Simulation summary

WSSe (Pm), (001)-plane biaxial strain: -2.4% by PBE+D3(BJ) → atomic volume 17.9 Å^3/atom
Sn₂NiCu₅ (Pmm2), under uniaxial strain of +2.4% in the [001] direction, other dimensions fixed by DFT-PBEsol (remark: doubtful) → elastic strain energy 3.600 meV atom⁻¹
Ti₄CN₂ (I4/mmm) by DFT-PBEsol → heat of formation -1.43 eV atom⁻¹
TiSiO₄ (Cmmm), (001)-plane biaxial strain: +0.75% by DFT-PBEsol → lowest Γ-point phonon frequency excluding acoustic modes (imaginary reported as negative) 61.22 cm-1
BiScNa₂Sb (P4/nmm) by DFT (LDA) → DOS near EF (about ±0.2 eV) 0.807 states/eV per atom
Ti₂WHfO₈ (C222), +3% biaxial (001) strain at constant perpendicular cell length by revPBE → DOS near EF (about ±0.4 eV) 0.448 states/eV per atom, spin polarization near the Fermi level 75.18 %, maximum local spin moment 0.714 Bohr magnetons
ZnS (P6₃/mmc) by WC → energy relative to the P63mc phase 212.5 meV atom⁻¹
ZnIn₂O₄ (R3m), lattice parameters set to Sc₂ZnO₄ values by DFT-PBE → computed band-gap energy 0.49 eV
ScFeAl2O6 (P-3m1) by PET-OMat-S (machine-learned potential) (remark: not the ground state) → atomic volume 10.3 Å^3/atom
WO3 (P4/nmm), -3% biaxial strain in the (001) plane by DFT-PBEsol → computed lowest direct bandgap 0.513 eV [measured: unstrained WO3 (P21/c): smallest direct gap = 3.5 eV (direct optical gap, photoelectrochemical)]
AlSnCu (Fmmm) by DFT-PBEsol → calculated density 6.651 g cm⁻³, ⟨dNN⟩ 2.675 Å, unit-cell edge length a 5.213 Å, lattice parameter b 8.939 Å, c-axis lattice parameter 8.969 Å, mean Sn-site bond distance (CN = 15) 3.101 Å
Ti2MoAl (Fm-3m) by PET-OMAD-S (machine-learned potential) → atomic volume 15.4 Å^3/atom
CuNi₂Co (P2/m) by SevenNet-l3i5 (machine-learned potential) → heat of formation 0.05 eV atom⁻¹
NiCo₄Si₁₀ (C2/m) by DFT-PBE → minimum first-shell distance around Ni 2.339 Å, largest Ni–ligand distance in the first coordination shell 2.359 Å
ordered ZnSe₀.₅Te₀.₅ (Amm2) by DFT-PBEsol → DOS near EF (about ±0.2 eV) 0.257 states/eV per atom, Fermi-surface average of vF 4.830 10⁵ m/s
Ag2PbGeS4 (Ama2) by DFT-PBEsol → calculated density 5.369 g cm⁻³, ⟨dNN⟩ 2.348 Å, unit-cell edge length a 7.511 Å, lattice parameter b 7.375 Å, c-axis lattice parameter 13.93 Å
ordered Ta₀.₅Nb₀.₅P (Imm2) by DFT-PBE → atomic volume 16.0 Å^3/atom
Ga₄N₂PAs (P3m1), uniaxial strain ∥ [0001]: +2.25% by MACE-MPA-0 (machine-learned potential) → atomic volume 16.9 Å^3/atom
NaAuBr3 (C2/m), +3.38% shear strain between [001] and [010] by DFT-HSE06 (remark: doubtful: the step to a band edge, which was taken from another method's bands, may not hold here) → computed lowest direct bandgap 0.806 eV
α-Ga₄GeO₈ (C2/m) by TPSS → computed band-gap energy 2.13 eV
GaAuSSe (P6̄m2) by PBE+D3(BJ) → heat of formation -0.11 eV atom⁻¹
hexagonal-diamond Ge (P6₃/mmc) by GFN1-xTB (tight binding) → atomic volume 24.3 Å^3/atom [measured: Ge (Fd-3m): volume = 22.63 Å³/atom (298 K, diffraction)]
Fe₈TaW₃ (P3m1) by DFT-PBE (remark: doubtful) → computed band-gap energy 0.00 eV
HfSiC₂ (P6₃mc) by DFT-PBEsol (remark: doubtful) → ε(0) 18.9